{"compound": "barium niobium molybdenum oxide (Ba2NbMoO6)", "space_group": "No. 225", "system": "chromium substituting for molybdenum (CrMo), 1 in 4", "method": "r2SCAN+rVV10", "density of states within about 0.4 eV of the Fermi level [states/eV per atom]": 0.118, "spin polarisation near the Fermi level [%]": 16.70, "net spin moment of the cell [μB]": 11.58, "largest spin moment on one atom [μB]": 2.560}
{"compound": "Fe5Ni4Ir2Ga intermetallic", "space_group": "No. 1", "method": "hybrid DFT (HSE06)", "density of states within about 0.4 eV of the Fermi level [states/eV per atom]": 0.287, "spin polarisation near the Fermi level [%]": -24.20, "largest spin moment on one atom [μB]": 3.369}
{"compound": "titanium silicide (Ti3Si)", "space_group": "No. 223", "method": "revTPSS", "density of states within about 0.4 eV of the Fermi level [states/eV per atom]": 1.420}
{"compound": "CaNiPt3O8", "space_group": "R-3m", "system": "neutral Ca-on-Pt antisite, 26-atom cell", "method": "hybrid DFT (HSE06)", "mean outward shift of the defect site's first shell of neighbours [Å]": 0.203, "largest shift of a host atom [Å]": 0.253}
{"compound": "Zr2Pd4ZnAl intermetallic", "space_group": "No. 164", "method": "DFT-PBEsol", "volume [Å³/atom]": 16.7}
{"compound": "CuAsTe3 (100) surface", "space_group": "No. 36", "system": "8.5 Å film", "method": "DFT (r2SCAN)", "surface energy [J/m2]": 0.14}
{"compound": "Ru (10-11) surface", "system": "10.2 Å film", "method": "DFT-PBEsol", "work function [eV]": 5.07, "expt.": "Ru (hcp, P63/mmc): work function 4.52 eV (photoelectric)"}
{"compound": "LiCd2GaSe4", "space_group": "I-4", "method": "HISS", "theoretical widest gap near the Fermi level [eV]": 2.670, "theoretical gap between filled and empty levels [eV]": 2.670}
{"compound": "MgHfNi4 intermetallic", "space_group": "No. 216", "system": "neutral vacant hafnium site (VHf), 24-atom cell, from the pure elements", "method": "DFT (r2SCAN)", "formation energy [eV]": 2.99}
{"compound": "Mg2TiRh4In intermetallic", "space_group": "No. 123", "system": "silicon substituting for indium (SiIn), 1 in 4", "method": "MACE-MPA-0 (machine-learned potential)", "substitution energy [eV]": -0.83}
{"compound": "CaMgAl intermetallic", "space_group": "No. 12", "system": "neutral vacant aluminum site (VAl), 36-atom cell", "method": "DFT-PBEsol", "density of states within about 0.4 eV of the Fermi level [states/eV per atom]": 0.582}
{"compound": "ordered Mg0.5Hg0.25Zn0.25S (11-20) surface", "space_group": "No. 156", "system": "6.0 Å film", "method": "hybrid DFT (HSE06)", "theoretical band gap [eV]": 3.18}
{"compound": "Pd5Au3 intermetallic", "space_group": "No. 65", "method": "DFT-PBEsol", "bulk modulus [GPa]": 194}
{"compound": "W2SeTe3", "space_group": "P-6m2", "system": "V substituting for W (site 1 of 3), 1 in 12", "method": "r2SCAN+rVV10", "remark": "doubtful", "net spin moment of the cell [μB]": 0.367, "largest spin moment on one atom [μB]": 0.615}
{"compound": "barium indium antimonide (BaInSb)", "space_group": "No. 62", "system": "(100)-oriented surface, 8.2 Å film", "method": "WC", "remark": "doubtful: it includes the strain energy of another functional's geometry", "surface energy [J/m2]": 0.66}
{"compound": "Cr2MoCo5", "space_group": "Cmmm", "method": "DFT-PBEsol", "remark": "doubtful: the cell and its end members may not have kept one structure", "energy of mixing from Cr3Co5 and Mo3Co5 in the Cmmm structure [meV/atom]": 29.32}
{"compound": "Mo4Cr5 intermetallic", "space_group": "No. 139", "system": "neutral vacant molybdenum site (VMo), 27-atom cell", "method": "SG4", "density of states within about 0.4 eV of the Fermi level [states/eV per atom]": 0.846}
{"compound": "rhenium molybdenum oxide (Re3MoO12)", "space_group": "No. 47", "system": "vanadium substituting for rhenium (site 1 of 2), 1 in 6", "method": "PET-MAD-S 1.6 (machine-learned potential)", "substitution energy [eV]": -1.64}
{"compound": "α-Cu3V2O8", "space_group": "No. 2", "method": "optPBE-vdW", "remark": "doubtful: the moment doesn't fit the electron count, so bands are partly filled on this k-mesh", "largest spin moment on one atom [μB]": 0.552}
{"compound": "K2P2O5F2", "space_group": "C2/c", "system": "neutral K vacancy, 44-atom cell", "method": "PBEsol+U", "net spin moment of the cell [μB]": 1, "largest spin moment on one atom [μB]": 0.121}
{"compound": "VPtSe3Te", "system": "freestanding sheet", "method": "PBEsol+SOC", "density of states within about 0.4 eV of the Fermi level [states/eV per atom]": 0.407, "largest spin moment on one atom [μB]": 1.100, "largest orbital moment on one atom, in size [μB]": 0.006}
{"compound": "ordered HgGe0.5Si0.5As2", "space_group": "No. 82", "system": "gold substituting for mercury (AuHg) (site 1 of 2), 1 in 8", "method": "SOGGA", "theoretical gap between filled and empty levels [eV]": 0.000}
{"compound": "magnesium copper phosphide (MgCuP)", "space_group": "No. 189", "system": "(10-10)-oriented surface, 5.4 Å film", "method": "hybrid DFT (HSE06)", "remark": "doubtful: it includes the strain energy of another functional's geometry", "surface energy [J/m2]": 1.18}
{"compound": "PtAu4Ag4 intermetallic", "space_group": "No. 139", "system": "(001)-oriented surface, 4.1 Å film", "method": "DFT (r2SCAN)", "theoretical band gap [eV]": 0.00}
{"compound": "neodymium rhodium germanide (NdRh2Ge2)", "space_group": "No. 139", "method": "DFT (r2SCAN)", "net magnetic moment [μB/atom]": 0.66, "expt.": "saturation moment per atom 0.518 μB (in a saturating field, 4.2 K, extraction magnetometry)"}
{"compound": "Sc4Ni5Zn intermetallic", "space_group": "No. 123", "method": "DFT-PBEsol", "density of states within about 0.4 eV of the Fermi level [states/eV per atom]": 0.626}
{"compound": "LaNiSi2", "system": "(11-20) film, about 8 Å thick (on the ordered crystal's own axes)", "method": "vdW-DF-cx", "work function [eV]": 3.45}
{"compound": "CuTeSe", "space_group": "No. 198", "method": "DFT (r2SCAN)", "density of states within about 0.4 eV of the Fermi level [states/eV per atom]": 0.617}
{"compound": "Sc2In3 intermetallic", "space_group": "No. 83", "system": "(100)-oriented surface, 10.6 Å film", "method": "DFT (LDA)", "density of states within about 0.2 eV of the Fermi level [states/eV per atom]": 0.974}
{"compound": "Sc4Pt2AuAg intermetallic", "space_group": "No. 166", "system": "(11-20)-oriented surface, 4.7 Å film", "method": "DFT (LDA)", "work function [eV]": 3.33}
{"compound": "europium iodide (EuI2)", "space_group": "No. 62", "method": "DFT (r2SCAN)", "net magnetic moment [μB/atom]": 2.33}
{"compound": "1T-SnSSe", "system": "freestanding sheet, 1 layer", "method": "r2SCAN+D3(BJ)", "cleavage energy [J/m2]": 0.29}